DFT results

hexagonal Li3P (P63/mmc) by MACE-MPA-0+D3(BJ) (machine-learned potential) → cell volume per atom 13.6 A^3/atom; vs experiment: volume = 14.63 Å³/atom (167 K, diffraction)
Fe2CoNi (P4/mmm) by DFT (LDA) → cell volume per atom 10.1 A^3/atom
CSn5 (P3m1, #156) by PET-OMat-S (machine-learned potential) → cell volume per atom 29.7 A^3/atom
Ti3NbSi8 (C222) by SevenNet-l3i5 (machine-learned potential) → cell volume per atom 14.3 A^3/atom
MoS8SnZr2 (P3m1, #156) by DFT (LDA) → cell volume per atom 19.9 A^3/atom
NiO4Pt (C2/m, #12), biaxially strained by -3% in the (100) plane by rev-vdW-DF2 → cell volume per atom 10.6 A^3/atom
TaNbCN (R3m), +3% biaxial strain in the (11-20) plane by PET-OMat-S (machine-learned potential) → cell volume per atom 11.7 A^3/atom
Ti2TaMoSi4 (Pmm2), -0.75% biaxial strain in the (001) plane by DFT-PBE → cell volume per atom 15.0 A^3/atom
CoOPtSe (R3m, #160) by PW91 → cell volume per atom 14.3 A^3/atom
BiSbSe4 (P-6m2) by DFT-PBEsol → cell volume per atom 25.6 A^3/atom
HfNiSi2 (P4/mmm, #123) by revPBE → cell volume per atom 14.6 A^3/atom
gamma-AsLi3O4, biaxially strained by +1.5% in the (001) plane by SevenNet-0+D3(BJ) (machine-learned potential) → cell volume per atom 11.0 A^3/atom
AsBr6Cs2Cu (P4/mmm, #123), at 1.5 GPa by DFT-PBEsol → cell volume per atom 28.4 A^3/atom
AuBiCl4 (C2/m, #12) by optB88-vdW → cell volume per atom 28.9 A^3/atom
cubic BaF2 (Fm-3m) by PET-OMat-S+D3(BJ) (machine-learned potential) → cell volume per atom 20.3 A^3/atom; vs experiment: volume = 19.86 Å³/atom (diffraction)
Nb4SeTe7 (Pm, #6) by PBE+D3(BJ) → cell volume per atom 24.8 A^3/atom
NbO4V (Pmn21, #31), ε_[010] = +1.5%, uniaxial by DFT-PBEsol → cell volume per atom 10.9 A^3/atom
Be12Co (I4/mmm), -0.5% biaxial strain in the (001) plane by PET-OMat-S (machine-learned potential) → cell volume per atom 8.0 A^3/atom
Si3Sn3V10 (P-62m, #189), biaxially strained by -3.6% in the (10-10) plane by DFT-r2SCAN → cell volume per atom 14.4 A^3/atom
Mg2O5Zn3 (Imm2, #44), ε_[100] = +2%, uniaxial by MACE-MPA-0 (machine-learned potential) → cell volume per atom 12.4 A^3/atom
Mn3O8Zn2 (C2/m, #12) by PBE+U → cell volume per atom 10.8 A^3/atom
33R-CSi, ε_[1-100] = +1%, uniaxial by DFT-PBE → cell volume per atom 10.6 A^3/atom; vs experiment: unstrained CSi (P3m1): volume = 10.35 Å³/atom (diffraction)
AlGa2O6Sc (P4/mmm, #123) by DFT-PBEsol → cell volume per atom 11.4 A^3/atom
L12 Ni3Pt by DFT-r2SCAN (remark: doubtful) → cell volume per atom 11.9 A^3/atom